Computed values

r²SCAN+rVV10 predicts that tetragonal scheelite bismuth vanadate (+3% biaxial strain in the (110) plane, other dimensions held) has a strain energy of 19.99 meV per atom and an average in-plane stress (σxx + σyy)/2 (tensile > 0) of 6.842 GPa. PET-MAD-S 1.6 (machine-learned potential) predicts that NaCaLaH₆ [P3] has a bulk modulus of 38 GPa. B3PW91 gives CsMgCl3 [Pm-3m] (on the lattice of CsCdCl3) a calculated direct gap Eg,dir of 5.408 eV. Experimentally, unstrained CsMgCl3 (P63/mmc) has a band gap of 8.5 eV. HSE06 gives Cs₂HgBr [Cmcm] a volume per atom of 53 Å^3/atom. PBEsol gives CoNiAg₄ [P4/mmm] (on the lattice of CoNiCu4) (remark: without LO-TO splitting) a maximum zone-center phonon frequency (no LO-TO splitting) of 389 cm-1. HSE06 gives SrMgZn2Al2 [P-3m1] (remark: doubtful: it includes the strain energy of another functional's geometry) a formation energy from the elements of -0.2 eV per atom. HSE06 gives V₅Au [Cmmm] a volume per atom of 14 Å^3/atom. DD-RSH-CAM gives B₃As₂Sb [I4̄m2] (-1% biaxial strain in the (001) plane) a calculated direct gap Eg,dir of 1.564 eV.